At the SevenNet-l3i5 (machine-learned potential) level, UPtIn (P-62m) (+1.5% biaxial strain in the (10-10) plane) shows a volume of 22 Å³/atom.
According to EAM (force field), cubic TiAg₃ (#225) has a volume of 18 Å³/atom.
According to vdW-DF3-opt1, monoclinic Li₃MgPt₄Zn₄ (#8) has a volume of 14 Å³/atom.
At the MACE-MPA-0 (machine-learned potential) level, tetragonal CdPb₄S₅ (#139) shows a volume of 26 Å³/atom.
At the DFT (r2SCAN) level, orthorhombic Cu₂GeSe₃ (#44) (+0.75% uniaxial strain along [010]) shows a volume of 22 Å³/atom. In the lab, unstrained Cu2GeSe3 (Cc) shows a volume of 21.48 Å³/atom (293 K, diffraction).
According to DFT (PBEsol), hexagonal FeCoAs (#189) has a volume of 12 Å³/atom.
At the r²SCAN+rVV10 level, IrNi4 (I4/mmm) (remark: doubtful) shows a volume of 11 Å³/atom.
According to PET-OMat-S (machine-learned potential), monoclinic ordered TiCoSi₀.₅Ge₀.₅ (#6) (Pm order with 58% unlike pairs) has a volume of 13 Å³/atom.
According to PET-OMat-S (machine-learned potential), orthorhombic Cu₅Sn (#65) has a volume of 14 Å³/atom.
At the DFT (PBEsol) level, A15 Mo₃Ge shows a volume of 15 Å³/atom.
According to DFT (PBEsol), CdCr2VO6 (R3) (R3 order with 100% unlike pairs) has a volume of 10 Å³/atom.
According to r²SCAN+D3(BJ), triclinic GaCl₃ (#2) (at 2 GPa) has a volume of 23 Å³/atom. Experiment gives GaCl3 (C2/m) at ambient pressure a volume of 29.31 Å³/atom (diffraction).
According to HSE06+D3(BJ), Zn2Al2S2Se3 (P-3m1) has a volume of 20 Å³/atom.
According to DFT (r2SCAN), tetragonal ordered Sn₀.₅Ge₀.₅As (#122) (remark: doubtful: it relaxed to a cell whose proportions differ from the given one's by over 8%) has a volume of 26 Å³/atom.
According to DFT (r2SCAN), Cs5KAs2 (P-6m2) has a volume of 47 Å³/atom.
According to DFT (r2SCAN), orthorhombic ordered Cu₃Si₀.₅Ge₀.₅ (#25) has a volume of 12 Å³/atom.
According to DFT (PBEsol), tetragonal Cd₄Sb₂S (#139) has a volume of 27 Å³/atom.
According to DFT (PBEsol), orthorhombic ordered In₀.₈Al₀.₂As₀.₆Sb₀.₄ (#44) has a volume of 30 Å³/atom.
At the DFT (PBEsol) level, Cd2SeTe (Pmmn) shows a volume of 25 Å³/atom.
At the DFT (PBEsol) level, monoclinic HfAl₂F₈ (#12) (-1% biaxial strain in the (010) plane) shows a volume of 13 Å³/atom.
At the DFT (PBEsol) level, trigonal PdAu₂In (#156) (-1.5% uniaxial strain along [11-20]) shows a volume of 18 Å³/atom.
At the MEAM (force field) level, orthorhombic Fe₂CoNi₅ (#47) (-1.2% uniaxial strain along [001]) shows a volume of 11 Å³/atom.
According to r²SCAN+D3(BJ), trigonal ZrSn₃S₈ (#156) has a volume of 23 Å³/atom.
According to PET-MAD-S 1.6 (machine-learned potential), tetragonal CuSnSb₂ (#122) (at 3 GPa) has a volume of 28 Å³/atom.